- CrB-type NiB: r²SCAN+rVV10 V/N 7.8 Å^3/atom; vs experiment: volume = 8.02 Å³/atom (diffraction)
- In₂RhCo (space group Fm3̄m): r2SCAN ρ 10.10 g/cm3, energy relative to competing phases 135 meV per atom, cohesive energy 3.94 eV atom⁻¹, DOS(EF) 0.27 per eV per atom
- NiAs-type MgTe (space group P63/mmc): r²SCAN+rVV10 ρ 4.85 g/cm3, cohesive energy 3.17 eV atom⁻¹; vs experiment: MgTe (phase not stated): density = 3.86 g/cm³ (hexagonal), cohesive energy = 2.86 eV per atom (heats of formation)
- CoCuF₃ (space group P1̄): r²SCAN+U V/N 11.7 Å^3/atom
- ScMnO₃ (space group R3m): r2SCAN compression modulus 192 GPa
- Fe2O(O2)2 (space group Imm2): r²SCAN+U modulus of rigidity 47 GPa, tensile modulus 125 GPa
- GeIr₂O₆ (space group Pnma), spin polarization neglected: r2SCAN ρ 9.74 g/cm3, cohesive energy 5.01 eV atom⁻¹, DOS(EF) 0.246 per eV per atom
- (201) Sn₃InScCs₂ surface (space group Pnma): r2SCAN surface energy per unit area 0.12 J/m2
- InFeCuO₄ (space group Cm): r²SCAN+U formation energy -1.49 eV atom⁻¹
- Na4MgWO6 (space group Fdd2), (010) surface: r²SCAN+rVV10 surface energy per unit area 0.94 J/m2
- Zn₃HgRhY (space group R3m): r2SCAN computed band gap 0.00 eV
- Be9Al2SiC7 (space group R3m): r²SCAN+rVV10 formation energy -0.23 eV atom⁻¹
- Sr₂P (space group I4/mmm): r2SCAN computed band gap 0.00 eV
- Bi₂MnCa₅N₂ (space group P4/mmm): r²SCAN+rVV10 ρ 5.35 g/cm3, cohesive energy 4.05 eV atom⁻¹
- Fe₅MnB₃ (space group Cmcm): r2SCAN formation energy -0.24 eV atom⁻¹
- Nb₂FeMnLaCa₂BaO₁₂ (space group Cc): HSE06 computed band gap 1.95 eV
- AcS2 (space group P4/mbm): HSE06 computed Eg (direct) 1.54 eV
- Ir₄₉Re₃Hf₁₂ (space group I4/mmm): r2SCAN formation energy -0.68 eV atom⁻¹
- Sn₂GaFe₆Ta₃ (space group Immm): r2SCAN magnetic moment per atom 0.00 Bohr magnetons per atom
- NiFeTb₂C₂ (space group P4₂/mcm): r2SCAN formation energy -0.41 eV atom⁻¹
- K3SrF5 (space group P21/m): r2SCAN formation energy -3.33 eV atom⁻¹
- (101) HgCaGe surface (space group Pnma): r²SCAN+rVV10 surface energy per unit area 0.80 J/m2
- CaSc3O5 (space group Cmcm), (130) surface: r2SCAN electron work function 2.31 eV
- Nb₂Li₅O₈ (space group P1): HSE06 computed Eg (direct) 2.48 eV